DFT results

InAl3P2As2 (P-4m2), +1% uniaxial strain along [110] / DFT (PBEsol) / volume 22.9 Å³ per atom
triclinic Al2SeSBr2 (P-1), on the lattice of Al2SeSCl2 / HSE12+SOC / computed band gap E_g 4.49 eV
trigonal ordered Sn0.5Ge0.5S0.5Se1.5 (P3m1) / PET-OMat-S+D3(BJ) (machine-learned potential) / minimum optical phonon frequency ω_min at the Γ point (imaginary modes negative) 27.09 cm-1
Pb2CdSSe2 (I4mm) / MACE-MPA-0 (machine-learned potential) / volume 27.1 Å³ per atom
tetragonal Mg2ZnO3 (I4/mmm), -1.6% uniaxial strain along [001] / AM05 / volume 9.5 Å³ per atom
monoclinic Zn2PbSiN4 (Pm) / hybrid DFT (HSE06) / computed band gap E_g 0.39 eV
rhombohedral ordered NiGeS0.5Te1.5 (R3m) / MACE-MPA-0 (machine-learned potential) (remark: doubtful: it relaxed to a cell whose proportions differ from the given one's by over 8%) / ΔH_f -0.13 eV per atom
cubic NbRu2Al (Fm-3m), +1.5% biaxial strain in the (001) plane / r²SCAN+D3(BJ) / mean density of states in a window of roughly ±0.2 eV centred on E_F 0.044 states/eV per atom / E_strained − E_unstrained 9.877 meV per atom / direction-averaged in-plane stress σ_ip (positive for tension) 7.209 GPa
LuWN3 (P21/m) / MS0 / volume 14.8 Å³ per atom
rhombohedral Cs2Na2HgAs2 (R-3m) / DFT-LDA / minimum optical phonon frequency ω_min at the Γ point (imaginary modes negative) 33.19 cm-1
rhombohedral ordered In0.75Al0.25Bi (R3m) / DFT (r2SCAN) / mean density of states in a window of roughly ±0.2 eV centred on E_F 0.048 states/eV per atom
rhombohedral NiPd (R-3m), on the lattice of NiCu / DFT (PBEsol) (remark: without LO-TO splitting) / ω_max(Γ) 382 cm-1
monoclinic In2GaBi3 (Cm) / optB88-vdW / volume 30.4 Å³ per atom
cubic ScAgPb (F-43m) / WC / computed band gap E_g 0.00 eV
AlB2-type CaSi2 (P6/mmm), at 5 GPa / DFT (r2SCAN) / volume 19.0 Å³ per atom [lab value: CaSi2 (P-3m1) at ambient pressure: volume = 22.25 Å³/atom (diffraction)]
monoclinic Co2Fe (C2/c), +2.4% uniaxial strain along [010], other dimensions held / DFT (PBEsol) / net magnetization 1.88 μB per atom
BaHfRuAs2 (I-4m2) / DFT (r2SCAN) / ρλ product along [001] 84.93 10⁻¹⁶ Ω m²
trigonal Pt7Ni2 (P-31m), +0.8% biaxial strain in the (11-20) plane / SevenNet-0 (machine-learned potential) / E_strained − E_unstrained 1.564 meV per atom / direction-averaged in-plane stress σ_ip (positive for tension) 2.062 GPa
orthorhombic KAuO2 (potassium aurate) (Cmcm) / PET-OMat-S (machine-learned potential) / volume 20.6 Å³ per atom [lab value: KAuO2 (Pmmm): volume = 15.75 Å³/atom (diffraction)]
hexagonal HfS (hafnium monosulfide) (P63/mmc), on the lattice of TiS / DFT (r2SCAN) / phonon-limited in-plane resistivity ρ_ab at 300 K 27.36 μΩ·cm / phonon-limited resistivity along the c axis at 300 K 25.33 μΩ·cm / λ_e-ph 0.594 / electronic mean free path ℓ at 300 K 6.372 nm
RuPd2NiGe2 (P-4m2), +1% uniaxial strain along [001] / DFT (r2SCAN) / minimum optical phonon frequency ω_min at the Γ point (imaginary modes negative) 74.06 cm-1
tetragonal MgSc2SnN4 (I-42m) / DFT (PBEsol) (remark: without LO-TO splitting) / ω_max(Γ) 628 cm-1
rhombohedral Ta2CTe2 (R-3m) / r²SCAN+D3(BJ) / volume 19.9 Å³ per atom
rhombohedral InGa6P7 (R3m), +1% biaxial strain in the (0001) plane / hybrid DFT (HSE06) / computed lowest direct bandgap 1.915 eV / E_strained − E_unstrained 2.478 meV per atom / direction-averaged in-plane stress σ_ip (positive for tension) 1.850 GPa
orthorhombic TaNb2AsP2 (Imm2) / DFT (r2SCAN) / lattice constant a 3.369 Å / cell parameter along the b axis 3.370 Å / lattice parameter c 34.72 Å / crystal density 8.485 g/cm3 / average nearest-neighbor distance 2.555 Å
NiAs-type aluminium phosphide, at 2 GPa / HSE12s / computed band gap E_g 0.00 eV [lab value: AlP (adamantine, F-43m) at ambient pressure: band gap = 2.41 eV (300 K)]
monoclinic ordered Zr0.25Ti0.75Si (Cm), +2% uniaxial strain along [100] / WC / volume 15.6 Å³ per atom
tetragonal Ti2Mo2Ru (I4/mmm) / rMS-RPBEl / mean density of states in a window of roughly ±0.2 eV centred on E_F 0.486 states/eV per atom
orthorhombic Ge2Si5C (Pmm2) / GFN1-xTB (tight binding) / volume 19.7 Å³ per atom
tetragonal ordered Sn0.5Si0.5P (I-42d) / DFT (r2SCAN) / volume 21.7 Å³ per atom
tetragonal Mg2HgO3 (I4/mmm) / PET-OMAD-S (machine-learned potential) / incompressibility 140 GPa
monoclinic ScAlO3 (scandium aluminate) (P21/m), +3% biaxial strain in the (100) plane / SCAN0 / computed band gap E_g 7.48 eV